{"compound": "LaAuO", "space_group": "P4/nmm", "method": "DFT (r2SCAN)", "volume [Å³/atom]": 21}
{"compound": "Pt2Te3", "space_group": "R-3m", "method": "r2SCAN+rVV10", "volume [Å³/atom]": 24, "experiment": "volume 23.54 Å³/atom (diffraction)"}
{"compound": "Fe2Co4GaSi", "space_group": "R-3m", "method": "DFT (r2SCAN)", "volume [Å³/atom]": 11}
{"compound": "CuZr3(P2O7)4", "space_group": "P1", "method": "PBE0", "volume [Å³/atom]": 14}
{"compound": "La2Mn3CuGe4", "space_group": "P-4m2", "method": "DFT (r2SCAN)", "volume [Å³/atom]": 19}
{"compound": "Ag3AuCd", "space_group": "P21/m", "method": "DFT (r2SCAN)", "volume [Å³/atom]": 18}
{"compound": "KNi2In9", "space_group": "P6/mmm", "method": "r2SCAN+rVV10", "volume [Å³/atom]": 23, "experiment": "volume 23.64 Å³/atom (293 K, diffraction)"}
{"compound": "LaPd2In2", "space_group": "P21/m", "method": "DFT (r2SCAN)", "volume [Å³/atom]": 23}